Computed values

compound, symmetry, system, lab value, functional, result
Sr2Pt2Cd, Immm, "(100) surface, 6.8 Å film", -, r2SCAN, computed electronic band gap 0.00 eV
MoSi2-type Hf2Cu, I4/mmm, "(110) surface, 11.0 Å film", -, PBEsol, "near-Fermi-level density of states (DOS, window half-width ≈ 0.2 eV) 0.910 states/eV per atom"
trigonal SnGeS4, #156, -, -, r²SCAN+D3(BJ), computed max. energy gap near EF 0.914 eV; computed E_gap (HOMO-LUMO) 0.914 eV
2H-tungsten(IV) telluride, #194, "two-dimensional (2D) nanosheet, 3-layer", -, optB88-vdW, E_vac − E_VBM 4.81 eV
rhombohedral ZrCdN2, #166, -, -, PET-MAD-S 1.6 (machine-learned potential), lowest zone-center optical phonon frequency (negative if imaginary) 90.92 cm^-1
monoclinic B2NP, #8, -, -, r²SCANh, computed max. energy gap near EF 1.595 eV; computed E_gap (HOMO-LUMO) 1.595 eV
FeS (iron monosulfide), -, two-dimensional (2D) nanosheet, -, r2SCAN, work function 4.92 eV
Sb2Se3, Pnma, "sheet, 1 layer", "Sb2Se3 (orthorhombic, Pbnm setting, Pnma): ionisation energy 5.13 eV ((100) face, XPS valence band edge and secondary electron cut-off)", HSE06@PBE, E_vac − E_VBM 5.45 eV